Crystal	Space group	System	Functional	Remark	Top optical phonon [cm-1]	experiment
Ba2BiTaO6	R-3	+1% biaxial strain in the (10-10) plane	PBEsol	without LO-TO splitting	755	-
GaAlO3	R3m	at 1 GPa	rev-vdW-DF2	without LO-TO splitting	748	-
SrGa2H6	R3m	on the lattice of RaGa2H6	HSE06+D3(BJ)	without LO-TO splitting	1830	-
HgBe3S2Se2	Pmm2	-1.6% biaxial strain in the (001) plane	PBEsol	without LO-TO splitting	610	-
Bi2GeSe4	No. 166	under 0.5 GPa	rVV10	without LO-TO splitting	174	-
Ga3InSTe3	No. 156	-1% equibiaxial strain in (0001)	PET-OMAD-S+D3(BJ) (machine-learned potential)	without LO-TO splitting	293	-
Pd-Ag compound Pd3Ag	No. 221	-0.75% equibiaxial strain in (001)	MACE-MPA-0 (machine-learned potential)	without LO-TO splitting	184	-
cadmium mercury zinc telluride Cd2HgZn3Te6	No. 156	-	r²SCAN	without LO-TO splitting	191	-
sodium potassium gold arsenide NaKAuAs	No. 40	-	PBEsol	without LO-TO splitting	223	-
magnesium zinc tin arsenide MgZnSn2As4	No. 82	-	r²SCAN	without LO-TO splitting	305	-
A15 V3Si	Pm-3n	-	PET-OMat-S (machine-learned potential)	without LO-TO splitting	337	-
GeSi2	Imm2	-	r²SCAN	without LO-TO splitting	486	-
B6C	R-3m	-	PET-OMat-S (machine-learned potential)	without LO-TO splitting	1118	-
PbSi2CGe2	P3m1	+3% biaxial strain in the (11-20) plane, other dimensions held	PBEsol	without LO-TO splitting	681	-
lithium tantalum oxide Li7TaO6	No. 146	uniaxially strained by -1.2% along [0001]	PBEsol	without LO-TO splitting	745	-
Hf-Nb-V compound HfNbV4	No. 216	-	r²SCAN	without LO-TO splitting	295	-
Al5Si3	No. 65	-	PET-OMAD-S (machine-learned potential)	without LO-TO splitting	328	-
GeInTe2	No. 166	-1.5% equibiaxial strain in (0001)	r²SCAN	without LO-TO splitting	149	-
Pb2Sb2O4BrCl	Amm2	+0.8% uniaxial strain along [001]	PBEsol	without LO-TO splitting	550	-
AsGeTe2Ti2	No. 115	in the unit cell of Ti2SiAsTe2	r2SCAN+D3(BJ)	without LO-TO splitting	313	-
barium yttrium silver selenide BaYAgSe3	No. 63	-	PBEsol	without LO-TO splitting	193	-
W-Nb-Mo compound WNb2Mo3	No. 123	-	PET-OMAD-S (machine-learned potential)	without LO-TO splitting	244	-
PoSe4Te	No. 10	strained +1.8% in shear between [100] and [010]	r2SCAN+D3(BJ)	without LO-TO splitting	215	-
CCuNb2S2	No. 156	-	r²SCAN	without LO-TO splitting	614	-
Br6GeRbSb	No. 149	-	SevenNet-l3i5 (machine-learned potential)	without LO-TO splitting	175	-
Ga7N3P4	No. 160	-	PET-OMat-S (machine-learned potential)	without LO-TO splitting	579	-
Lu6Al2O	Fm-3m	-	PBEsol	without LO-TO splitting	377	-
Ba4GeP	No. 123	-	MACE-MPA-0 (machine-learned potential)	without LO-TO splitting	146	-
Sc2O3 (scandium oxide)	No. 148	in the unit cell of In2O3	r²SCAN	without LO-TO splitting	578	unstrained Sc2O3 (Ia-3): highest zone-centre phonon = 669 cm⁻¹ (powder, Raman)
Cd3HgTe4	R3m	-	PET-OMat-S (machine-learned potential)	without LO-TO splitting	145	-
thallium silver rhodium hydride Tl2AgRhH6	No. 164	-	PBEsol	without LO-TO splitting	1812	-
zinc-blende cadmium selenide	-	uniaxial [110] strain of +3%, laterally clamped	LDA	without LO-TO splitting	170	unstrained CdSe (zincblende, F-43m): zone-centre TO phonon = 169 cm⁻¹ (300 K)